GGA-PBEsol predicts that K₂PtSe₂ (Immm) (cell parameters taken from K₂PtS₂) has an ε_s of 9. GGA-PBEsol gives wurtzite BeO (uniaxial strain ε = -1% along [1-100]) an ε_s of 7. Measurements on unstrained BeO (P63mc) find a static permittivity of 7 (ceramic, at 10 MHz). r²SCAN gives CaH₆Mg₂ (P4/mmm) ((110)-plane biaxial strain: +0.8%) an ε_s of 13. r²SCAN predicts that BiTlF6 (R-3) (remark: doubtful: it relaxed to a cell whose proportions differ from the given one's by over 8%) has an ε_s of 11. GGA-PBEsol gives Mg5S4Se (C2/m) an ε_s of 16. GGA-PBEsol gives AcBrS (P4/nmm) (uniaxial strain ε = -2.4% along [001]) an ε_s of 12. GGA-PBEsol gives F₆HfLiNa (P312) an ε_s of 9. GGA-PBEsol predicts that ordered Na₀.₇₅Li₁.₂₅S (Pm) has an ε_s of 11. r²SCAN gives AlAsPSc (R3m) ((11-20)-plane biaxial strain: +0.5%) an ε_s of 11. GGA-PBEsol gives BaSe2 (I4/mmm) (remark: doubtful) an ε_s of 13. GGA-PBEsol gives K₂Se₄TaTl (I-42m) (cell parameters taken from Rb₂TlTaSe₄) an ε_s of 13. GGA-PBEsol gives Li₃O₄Ta (C2/m) ((001)-plane biaxial strain: -1%) an ε_s of 29. GGA-PBEsol predicts that BiCsF₆Rb₂ (R3) ((0001)-plane biaxial strain: +1%) has an ε_s of 7. DFT-LDA gives LuTaO4 (I-4m2) an ε_s of 54. Measurements on LuTaO4 (M'-type fergusonite, P2/a, P2/c) find a static permittivity of 16.2 (ceramic, 300 K, infrared reflectivity fit). GGA-PBEsol gives CdN₆ (C2) (uniaxial strain ε = -1.2% along [100]) an ε_s of 8. GGA-PBEsol gives chalcopyrite GeP₂Zn (I-42d) (+1.12% [100]/[001] shear strain) (remark: doubtful) an ε_s of 14. Measurements on unstrained GeP2Zn (chalcopyrite, I-42d) find a static permittivity of 11.48.